## HfSi2 (space group Immm)
DFT-PBEsol results
remark: without LO-TO splitting
top zone-centre optical mode: 282 cm^-1

## NiAs-type CrSb, under 15 GPa
MACE-MPA-0 (machine-learned potential) results
remark: without LO-TO splitting
top zone-centre optical mode: 279 cm^-1

## GaN4Sc2Y (space group P4mm)
DFT-PBE results
remark: without LO-TO splitting
top zone-centre optical mode: 597 cm^-1

## C3Si5 (space group P-43m), (001)-plane biaxial strain: +3%
PBEsol+D3 results
remark: without LO-TO splitting
top zone-centre optical mode: 664 cm^-1

## GaIn3Se3Te (space group P3m1)
PET-OMat-S+D3(BJ) (machine-learned potential) results
remark: without LO-TO splitting
top zone-centre optical mode: 247 cm^-1

## 2H-Se2W, uniaxially strained by -2.4% along [0001]
PBE+D3(BJ) results
remark: without LO-TO splitting
top zone-centre optical mode: 308 cm^-1
observed: unstrained Se2W (P63/mmc): highest zone-centre phonon 310 cm⁻¹ (resonant Raman scattering)

## H5LiNa4 (space group I4/mmm)
PET-MAD-S 1.6 (machine-learned potential) results
remark: without LO-TO splitting
top zone-centre optical mode: 1101 cm^-1

## Cl4CoLi2 (space group Cmmm)
DFT-r2SCAN results
remark: without LO-TO splitting
top zone-centre optical mode: 375 cm^-1